Relaxed structures from a DFT study of In2O3 (Ia-3) with Br on 2.08% of the O sites (9.5×10²⁰ cm⁻³); periodic array of neutral dopants, at the undoped r2SCAN lattice

They can include metastable forms, forms that only their symmetry keeps from distorting, and reference structures, such as a clean host or a free molecule. Many lattices were held, and may come from another functional.

A doped cell (1 Br, 32 In and 47 O atoms), relaxed in r2SCAN on the undoped crystal's lattice:
80
Lattice="10.1568 0 0 0 10.1568 0 0 0 10.1568" pbc="T T T"
In 7.559 2.186 0.037
In 2.543 2.883 0.017
In 5.064 5.082 0.008
In 7.601 7.287 0.018
In 10.144 5.155 0.057
O 3.665 1.33 0.944
O 8.743 8.822 0.945
O 6.478 3.744 0.989
O 1.446 6.426 0.986
O 9.182 1.425 1.324
O 0.95 3.657 1.333
O 6.052 6.487 1.347
O 4.129 8.707 1.316
O 6.406 0.952 1.413
O 3.729 4.101 1.432
O 1.342 9.169 1.41
O 8.803 6.061 1.464
In 5.106 2.552 2.159
In 0.012 7.592 2.166
In 2.201 5.094 2.537
In 2.92 10.112 2.487
In 7.926 10.138 2.504
In 7.283 5.058 2.563
In 0.005 2.521 2.867
In 5.08 7.596 2.876
O 1.409 0.953 3.594
O 4.242 1.342 3.65
O 6.413 9.162 3.648
O 8.834 4.074 3.701
O 3.751 6.034 3.658
O 9.097 8.607 3.653
O 6.058 3.629 3.754
O 0.968 6.514 3.755
O 8.749 1.275 4.07
O 1.459 3.753 4.064
O 6.51 6.399 4.108
O 3.657 8.801 4.097
In 2.826 2.317 4.8
In 0.014 9.911 4.824
In 7.64 2.856 5.107
In 5.112 5.092 5.09
In 10.156 5.078 5.107
In 2.558 7.258 5.078
In 7.586 7.934 5.088
In 5.098 10.109 5.087
O 6.505 1.328 6.048
O 3.687 3.762 6.033
O 1.445 8.839 6.031
O 8.736 6.444 6.053
Br 0.785 1.726 6.274
O 3.716 0.983 6.437
O 4.113 6.506 6.425
O 6.06 8.72 6.43
O 8.842 9.199 6.443
O 9.126 3.74 6.543
O 6.406 4.104 6.518
O 1.342 6.056 6.512
In 5.078 2.538 7.278
In 10.151 7.632 7.277
In 7.307 0.004 7.601
In 2.876 5.083 7.622
In 7.913 5.144 7.622
In 2.287 10.098 7.651
In 5.095 7.603 7.962
In 10.003 2.728 8.325
O 3.781 9.163 8.735
O 8.789 1.005 8.773
O 6.038 1.422 8.807
O 4.085 3.655 8.808
O 1.325 4.184 8.808
O 6.397 6.062 8.753
O 9.177 6.544 8.834
O 1.001 8.74 8.801
O 1.419 1.353 9.172
O 3.649 6.413 9.187
O 6.527 8.827 9.171
O 8.599 3.861 9.348
In 5.097 10.146 10.144
In 2.553 7.944 10.155
In 0.007 10.152 10.155
